[GGA-PBEsol] Co₆NbTi in P6̄m2, no. 187, neutral antisite Nb on the Co sublattice (NbCo) (site 1 of 2), 24-atom cell: mean outward shift of the defect site's first shell of neighbours = 0.069 Å, largest shift of a host atom = 0.189 Å
[r2SCAN+SOC] In5GaAs2Sb4 in Pm, P substituting for Sb (site 4 of 4), 1 in 8: density of states within about 0.4 eV of the Fermi level = 0.461 states/eV per atom
[HSEsol] InSeF in C2/m, no. 12, 2D slab, 1 layer: ionization energy = 6.8 eV
[r2SCAN meta-GGA] MoTaC₂ in P3, no. 143, Zr atom occupying a Ta lattice site (ZrTa) (site 1 of 3), 1 in 9: substitution energy = 0.6 eV
[HSE06 hybrid DFT] Y3CuO in Cmcm, (100) surface, 7.1 Å film (remark: doubtful: it includes the strain energy of another functional's geometry): surface energy = 1.1 J/m²
[GGA-PBEsol] Sr2Ni4Mg5Zn in Cmmm: bulk modulus = 55 GPa
[CHGNet 0.3.0 (machine-learned potential)] Sn₂Rh in I4/mcm, no. 140: volume = 21 Å³ per atom; vs observed: volume = 19.37 Å³/atom (diffraction)
[r2SCAN meta-GGA] InHg₂AgSe₂S₂ in Fmm2, no. 42: formation energy = -0.4 eV per atom
[DFT-LDA] β-V₂Zn₂O₇ in C2/m, no. 12, Co atom occupying a vanadium lattice site (Co_V), 25% Co: computed widest gap near the Fermi level = 0.730 eV, computed gap between filled and empty levels = 0.730 eV
[GGA-PBEsol] Al₉Fe₂Ba in P6/mmm, no. 191, Mn atom occupying a Fe lattice site (MnFe), 1 in 4: substitution energy = 0.7 eV
[HSE06 hybrid DFT] MoTi₃Si₄ in Cmc2₁, no. 36, (010) surface, 9.9 Å film (remark: doubtful: it includes the strain energy of another functional's geometry): surface energy = 2.5 J/m²
[r2SCAN meta-GGA] Ir3Rh in Pm-3m, (111) surface, 4.4 Å film: mean distance to the nearest neighbour = 2.633 Å, distance between the film's outermost nuclei = 2.274 Å, shortest distance between two atoms = 2.617 Å